| crystal | symmetry | system | experimental value | functional | result |
|---|---|---|---|---|---|
| TbCuB5O10 | Ibam | - | TbCuB5O10 (Iba2): volume = 9.91 Å³/atom (diffraction) | r²SCAN | mean atomic volume 10 Å³ per atom |
| Ta₂InBiO₈ | P1̄, #2 | temp. 600 K | - | r²SCAN | frequency ω at which the normalized cumulative κ_L of 100 nm grains reaches 50% 68 1/cm; frequency ω at which the normalized cumulative κ_L of 100 nm grains reaches 90% 438 1/cm |